According to HSE06, As3Cd4Cs (P4/mmm) has a calculated lowest direct bandgap of 0.83 eV. According to r2SCAN+U+rVV10, Cl2Fe2O5Sr3 (I4/mmm) has a calculated lowest direct bandgap of 2.67 eV. As measured, Cl2Fe2O5Sr3 (I4/mmm) has an optical gap of 2.2 eV (from a Tauc plot that assumes a direct gap, at room temperature, by spectroscopic ellipsometry, on a single crystal). At the HSE06 level, MgHAsO4 (P21/c) shows a calculated lowest direct bandgap of 4.56 eV. According to r2SCAN+U, Cl3CsV (P63/mmc) has a calculated lowest direct bandgap of 3.36 eV. According to HSE06, Tl(PF6)Ar2 (Fm-3m) has a calculated lowest direct bandgap of 8.00 eV. According to PBE, Cl2Co (P42/mnm) has a calculated lowest direct bandgap of 0.38 eV. When Cl2Co (R-3m) is measured, the optical gap is 3.35 eV (single crystal, charge-transfer absorption edge). According to HSE06, infinite-layer CuO2Sr (P4/mmm) has a calculated lowest direct bandgap of 2.74 eV and a density of 5.75 g/cc. As measured, CuO2Sr (Cmcm) has an optical gap of 1.42 eV (roughly, for light polarised along the Cu–O chains, at 300 K, by optical absorption and photoreflectance, on a single crystal) and a density of 5.32 g/cm³ (single crystal, X-ray density). At the HSE06 level, Cs4OPt2 (C2/m) shows a calculated lowest direct bandgap of 1.91 eV. According to HSE06, GaLaO3 (Cmcm) has a calculated lowest direct bandgap of 4.53 eV. When GaLaO3 (orthorhombic perovskite, Pnma) is measured, the band gap is 4.4 eV. According to HSE06, InNaSn2 (P212121) has a calculated lowest direct bandgap of 0.75 eV and a calculated E_gap with SO coupling of 0.40 eV. According to HSE06, CsOsCl6 (R-3) has a calculated lowest direct bandgap of 2.50 eV and a density of 3.52 g/cc. According to HSE06, AgAlBeTe3 (P21) has a calculated lowest direct bandgap of 2.75 eV, a density of 5.27 g/cc and a formation energy ΔEcp relative to the most competing phases of 29 meV per atom. At the HSE06 level, KPdScSn (F-43m) shows a calculated lowest direct bandgap of 1.16 eV. According to HSE06, LuO6TlW (Pc) has a calculated lowest direct bandgap of 2.67 eV and a density of 9.35 g/cc. According to HSE06, Ba3Hf2O7 (I4/mmm) has a calculated lowest direct bandgap of 5.29 eV. According to HSEsol, Br3Cl3Ra2Sn (P212121) has a calculated lowest direct bandgap of 4.46 eV, a calculated E_gap with SO coupling of 4.29 eV, a density of 5.35 g/cc and a formation energy ΔEcp relative to the most competing phases of 19 meV per atom. According to HSEsol, ordered K0.5Li0.5MgBi (P4/nmm) has a calculated lowest direct bandgap of 1.18 eV and a density of 4.88 g/cc. According to r2SCAN+U, FFeNaO4S (C2/c) has a calculated lowest direct bandgap of 3.67 eV. According to HSE06, GeIO6Rb (P312) has a calculated lowest direct bandgap of 4.87 eV, a density of 4.47 g/cc and a formation energy ΔEcp relative to the most competing phases of 16 meV per atom. According to HSE06, ordered Rb0.4K1.6O (I4/m) has a calculated lowest direct bandgap of 3.07 eV. According to HSE06, O4PbTh (I41/a) has a calculated lowest direct bandgap of 3.02 eV, a density of 9.70 g/cc and a formation energy ΔEcp relative to the most competing phases of 51 meV per atom. According to r2SCAN+rVV10, Cl3CsHg (C2/c) has a calculated lowest direct bandgap of 2.66 eV. According to HSE06, La3LuO14Ta2Zn3 (P321) has a calculated lowest direct bandgap of 5.10 eV, a calculated E_gap with SO coupling of 5.04 eV, a density of 6.75 g/cc and a formation energy ΔEcp relative to the most competing phases of 183 meV per atom. According to HSE06, F8Lu2O2Sr3 (C2/m) has a calculated lowest direct bandgap of 6.21 eV.